NbTeSe in P3m1, No. 156 was studied in vdW-DF3-opt2 (remark: the magnetic order is undecided), where its maximum local magnetic moment equals 0.12 Bohr magnetons, its saturation magnetization equals 0.03 T, its magnitude of the spin polarization at the Fermi level equals 4 % and its energetic preference for ferromagnetism over the lowest-lying alternative ordering equals 1 meV per magnetic atom. LiInTeS in I212121, No. 24 was studied in r²SCAN+rVV10, where its bulk elastic modulus equals 35 GPa. Within r²SCAN+rVV10, the (100) surface plane of Mg2CdZn2Se5 in Imm2, No. 44 is found to have a surface energy per unit area of 0.56 J/m^2. PbSnTe2 in R-3m, No. 166 was studied in Boltzmann equation in r²SCAN+rVV10, where its proportion of κL due to wave-like phonon tunnelling at room temperature (Boltzmann equation, r2SCAN) equals 21.06 %, its max-to-min anisotropy ratio of the phonon thermal conductivity at room temperature from r²SCAN BTE calculations equals 1.03, its worst-direction phonon thermal conductivity kph at room temperature (Boltzmann transport, r2SCAN) equals 1.11 W m⁻¹ K⁻¹, its mean phonon Γ/ω at room temperature (r2SCAN BTE) equals 6.49 % and its direction-averaged lattice contribution to the thermal conductivity at room temperature from Boltzmann transport theory at the r2SCAN level equals 1.14 W m⁻¹ K⁻¹. When Pb0.5Sn0.5Te (alloy, Fm-3m) is measured, the thermal conductivity is 0.77 W/(m K) (295 K, less the electrons' part).